Pt2GaSb (100) surface in Pmn21, #31, 3.8-Å-thick slab; WC (remark: doubtful: it includes the strain energy of another functional's geometry); surface energy per unit area: 1.09 J/m²
BN in P-6m2, #187, two-dimensional structure, 2 layers thick; HSE06 hybrid DFT; calculated smallest valence-to-conduction band gap at the same k-point: 5.925 eV [observed: BN (hexagonal (h-BN), P63/mmc): smallest direct gap = 6.4 eV (film, 300 K, photocurrent spectroscopy)]